Calculated properties

DFT-LDA predicts that Ge2BiSbTe5 in R3m, no. 160 has a lowest optical phonon at the zone centre (negative if imaginary) of 28.60 cm⁻¹.

rVV10 gives BiSbS2F2 in Pmn21, no. 31 a lowest optical phonon at the zone centre (negative if imaginary) of -76.81 cm⁻¹.

HSE gives ZnPt2In in Pmm2, no. 25 (biaxially strained by -0.5% in the (010) plane) a lowest optical phonon at the zone centre (negative if imaginary) of 29.22 cm⁻¹.

r²SCAN+rVV10 gives LiMn3S4F2 in P-3m1 (-1% uniaxial strain along [11-20]) a lowest optical phonon at the zone centre (negative if imaginary) of 30.50 cm⁻¹.

r²SCAN+D3(BJ) gives 3R-WS2 in R3m (+2.4% uniaxial strain along [1-100]) a lowest optical phonon at the zone centre (negative if imaginary) of 294.0 cm⁻¹, a mean lattice thermal conductivity at 300 K of 118.6 W/(m K), a lattice thermal conductivity across the c axis at 300 K of 176.2 W/(m K) and a mean lattice thermal conductivity at 300 K with a single isotope of each element of 156.8 W/(m K). When unstrained WS2 (P63/mmc) is measured, the thermal conductivity is 53 W/(m K) (bilayer) and the thermal conductivity is 124 W/(m K) (in the basal plane, 295 K).

r²SCAN gives RbLiCu2Br4 in I222 a lowest optical phonon at the zone centre (negative if imaginary) of 27.17 cm⁻¹.

DFT-LDA predicts that VWRhAu in Pmmm, no. 47 has a lowest optical phonon at the zone centre (negative if imaginary) of 88.51 cm⁻¹.

SevenNet-l3i5 (machine-learned potential) gives L10 CoPt (uniaxially strained by -1% along [001]) a lowest optical phonon at the zone centre (negative if imaginary) of 137.1 cm⁻¹.

GGA-PBEsol gives YInSe2 in R3m, no. 160 a lowest optical phonon at the zone centre (negative if imaginary) of 48.64 cm⁻¹, a mean lattice thermal conductivity at 300 K of 0.804 W/(m K), a lattice thermal conductivity across the c axis at 300 K of 0.957 W/(m K), a lattice thermal conductivity along the c axis at 300 K of 0.500 W/(m K) and a mean lattice thermal conductivity at 300 K with a single isotope of each element of 0.806 W/(m K).

PBE0 gives MgBeZn2O4 in I-42m, no. 121 a lowest optical phonon at the zone centre (negative if imaginary) of 173.3 cm⁻¹.

PET-OMat-S (machine-learned potential) predicts that ordered Si0.5Ge0.1Sn0.4 in I-4m2, no. 119 (under 8 GPa) has a lowest optical phonon at the zone centre (negative if imaginary) of 45.07 cm⁻¹.

GGA-PBEsol gives SrPbHf2O6 in Imm2, no. 44 a lowest optical phonon at the zone centre (negative if imaginary) of 38.74 cm⁻¹, a mean electronic relative permittivity of 5.419 and a long-wavelength refractive index (mean over directions) of 2.328.

PET-MAD-S 1.6 (machine-learned potential) predicts that LiBa2AgAs2 in P-6m2, no. 187 has a lowest optical phonon at the zone centre (negative if imaginary) of 66.87 cm⁻¹.

HSE gives MgYZn2Pb in I-4m2, no. 119 a lowest optical phonon at the zone centre (negative if imaginary) of 67.31 cm⁻¹.

PET-OMat-S+D3(BJ) (machine-learned potential) gives CaAgSI in R-3m, no. 166 a lowest optical phonon at the zone centre (negative if imaginary) of 33.84 cm⁻¹.

PET-OMAD-S (machine-learned potential) predicts that FeB in P-6m2 has a lowest optical phonon at the zone centre (negative if imaginary) of 543.7 cm⁻¹.

optPBE-vdW gives Ag3Ga in Pm-3m, no. 221 a lowest optical phonon at the zone centre (negative if imaginary) of 75.81 cm⁻¹.

r²SCAN predicts that Cd6MgSe3Te4 in R3m, no. 160 has a lowest optical phonon at the zone centre (negative if imaginary) of 17.60 cm⁻¹.

GGA-PBEsol predicts that InAl5As4P2 in P3m1, no. 156 has a lowest optical phonon at the zone centre (negative if imaginary) of 40.31 cm⁻¹, a mean lattice thermal conductivity at 300 K of 29.27 W/(m K), a lattice thermal conductivity across the c axis at 300 K of 34.92 W/(m K) and a mean lattice thermal conductivity at 300 K with a single isotope of each element of 29.30 W/(m K).

rev-vdW-DF2 gives rock-salt ScS in Fm-3m (-2.25% uniaxial strain along [001]) a lowest optical phonon at the zone centre (negative if imaginary) of 312.1 cm⁻¹.

GGA-PBEsol gives half-Heusler TiIrSb a lowest optical phonon at the zone centre (negative if imaginary) of 194.6 cm⁻¹, a mean electronic relative permittivity of 18.03, a long-wavelength refractive index (mean over directions) of 4.246 and a birefringence (extraordinary less ordinary index) of 0.000.

r²SCAN predicts that zinc-blende Si0.5Ge0.5 (uniaxially strained by +1.5% along [110]) has a lowest optical phonon at the zone centre (negative if imaginary) of 408.1 cm⁻¹, a mean lattice thermal conductivity at 300 K of 122.8 W/(m K) and a mean lattice thermal conductivity at 300 K with a single isotope of each element of 186.2 W/(m K).

GGA-PBEsol predicts that Al4BAs3Sb2 in R3m, no. 160 (under 0.5 GPa) has a lowest optical phonon at the zone centre (negative if imaginary) of 36.77 cm⁻¹.

GGA-PBEsol predicts that Y6Zn4GaSn in C2/m, no. 12 has a lowest optical phonon at the zone centre (negative if imaginary) of 64.97 cm⁻¹.

GGA-PBEsol predicts that In5As4Sb in I-4 (+3.6% shear strain between [001] and [110]) has a lowest optical phonon at the zone centre (negative if imaginary) of 52.18 cm⁻¹.

r²SCAN predicts that CaAuP in P63/mmc, no. 194 has a lowest optical phonon at the zone centre (negative if imaginary) of 57.36 cm⁻¹.

GGA-PBEsol gives AuCNS in R3m a lowest optical phonon at the zone centre (negative if imaginary) of -69.57 cm⁻¹, a mean electronic relative permittivity of 5.400 and a long-wavelength refractive index (mean over directions) of 2.324.

GGA-PBEsol gives K3ClI2 in P-3m1, no. 164 a lowest optical phonon at the zone centre (negative if imaginary) of 44.79 cm⁻¹, a mean electronic relative permittivity of 2.809, a long-wavelength refractive index (mean over directions) of 1.676 and a birefringence (extraordinary less ordinary index) of -0.013.

r²SCAN predicts that Cs2SCl4Br2 in I4/mmm, no. 139 has a lowest optical phonon at the zone centre (negative if imaginary) of 44.98 cm⁻¹, a mean electronic relative permittivity of 3.564, a long-wavelength refractive index (mean over directions) of 1.888 and a birefringence (extraordinary less ordinary index) of 0.116.

SevenNet-l3i5 (machine-learned potential) gives In5N4P in R3m a lowest optical phonon at the zone centre (negative if imaginary) of 40.03 cm⁻¹.

PET-MAD-S 1.6 (machine-learned potential) predicts that CsBrF2 in R-3m, no. 166 has a lowest optical phonon at the zone centre (negative if imaginary) of 72.64 cm⁻¹.

r²SCAN gives AuTaO3 in R-3c, no. 167 a lowest optical phonon at the zone centre (negative if imaginary) of -49.32 cm⁻¹.